r2SCAN+rVV10 gives the (40-1) surface of Cs5Bi4 (space group C2/m) a surface energy γ of 0.25 J m⁻².
r2SCAN, harmonic gives Pd4Ge (space group P-1) a frequency of the lowest-lying optic mode at the Brillouin-zone centre (r²SCAN, imaginary taken as negative) of 66 1/cm, a r2SCAN wavenumber of the highest optical mode at Γ excluding the non-analytical term of 231 1/cm, a lowest phonon frequency at cell-doubling wave vectors from r2SCAN (negative values denote imaginary modes) of 18 1/cm, a r2SCAN most negative phonon frequency (0 if no imaginary modes) of 0 1/cm, a maximum phonon wavenumber at the r2SCAN level of 236 1/cm and a mean phonon wavenumber at the r²SCAN level of 136 1/cm.
Experiment gives BaNb2O6 (orthorhombic) a density of 5.44 g/cm³ (298 K). r²SCAN gives BaNb2O6 (space group Pmma) a crystal density of 5.48 g cm⁻³, a formation energy with respect to competing phases of 36 meV atom⁻¹ and an energy of cohesion of 6.63 eV per atom.
HSE06 with spin-orbit coupling where it matters, over all directions predicts that ordered Mn3Sn0.125Si0.875O4F2 (space group #8) (carriers: electrons) (remark: without spin-orbit coupling) has a conduction-band effective mass of 0.66 m₀.
the study of a defect (r2SCAN, against HSE06's band edges) gives substitutional Fe on the Al site in wurtzite AlN (space group #186) a mid-gap defect formation energy in the most favourable chemical-potential limit of 1.44 eV.
r²SCAN gives Dy5Tl3 (space group #140) (remark: 4f levels left out) a calculated VBM–CBM gap of 0.00 eV.
LDA gives FeSi-type PdAl a net spin moment of 0.00 Bohr magnetons per atom.
r²SCAN predicts that Th2SnN2 (space group #139) has a formation energy per atom of -1.54 eV per atom.
r2SCAN+rVV10, against HSE06's band edges gives substitutional Cd on the In site in In7Te10 (space group #155) a donor level below the CBM of 1.18 eV, an acceptor charge transition level referenced to the VBM of 0.54 eV and an ionization energy of the deepest defect level, measured from the nearer band edge of 0.54 eV.
r²SCAN gives GdMnB4(041) (space group #55) a surface energy γ of 2.18 J m⁻².
r²SCAN gives Rh3Si4 (space group Pnma) a lowest energy change on exchanging the positions of two dissimilar atoms of 1.37 eV.
r2SCAN+rVV10 gives CrSCl (space group Pmmn) a crystal density of 3.32 g cm⁻³, a formation energy with respect to competing phases of 0 meV atom⁻¹ and an energy of cohesion of 4.01 eV per atom.
the study of adsorption in BEEF-vdW (on RPBE's structures) gives Co3P(110) (space group #82) a Bayesian error estimate σ for the adsorption energy of oxygen (BEEF-vdW) of 0.17 eV.
HSE06 gives ScTe2 (space group Immm) a calculated VBM–CBM gap of 0.00 eV.
the study of adsorption in the RPA (on RPBE's orbitals and structures) gives the (001) surface of YPt2Al2 (space group P4/nmm) (sites: 2) a RPA energy of CO bound to a single surface atom minus that at its lowest-energy other site of 0.26 eV.
r²SCAN predicts that BaSiO3 (space group #19) has a compression modulus of 61 GPa.
PBEsol predicts that Pr24Mg7Mo (space group #123) has an average volume per atom of 30.5 Å³ per atom.
r²SCAN predicts that CaLaAuSi3(011) (space group #69) has a vacuum work function of 3.04 eV.
Experimentally, PbZr0.5Ti0.5O3 (alloy) has a shear modulus of 30 GPa (ceramic, sample possibly porous). r²SCAN predicts that ordered PbZr0.5Ti0.5O3 (space group #99) has a shear modulus G of 47 GPa and an E of 123 GPa.
r²SCAN predicts that Sc5Ge2Sb2 (space group #64) has an equilibrium crystal shape (ECS) elongation of 1.02, a Wulff shape flatness of 1.406, a surface area fraction of the dominant form on the equilibrium crystal shape of 35 %, a ⟨γ⟩_Wulff of 1.01 J m⁻², a formation energy of a 5-nanometer particle of -0.847 eV per atom and an equilibrium morphology sphericity of 0.91.
When PdSbSe (P213) is measured, the volume is 21.08 Å³/atom (diffraction). r²SCAN gives milotaite (PdSbSe) an average volume per atom of 21.7 Å³ per atom.
r2SCAN+rVV10 gives an interstitial H atom in La2BiTe (space group #141) a binding energy of a single interstitial H atom of -0.10 eV, a relaxation volume of one H interstitial of 2.8 Å3 and a change in total magnetization of the cell upon insertion of one H atom of 0.00 μB.
PET-MAD corrected by r2SCAN, by classical dynamics predicts that C49 ZrSi2 (temperature: 1600) has a mean CLTE, 300 K to 1600 K (MD, DFT-corrected potential) of 11.4 ppm/°C.
the study of doping limits (r2SCAN+rVV10, against HSE06's band edges) gives CuTiPS5 (space group #2) an n-type dopability limit below the conduction-band minimum (CBM) of -0.31 eV and a p-type doping limit relative to the valence band maximum of 0.14 eV.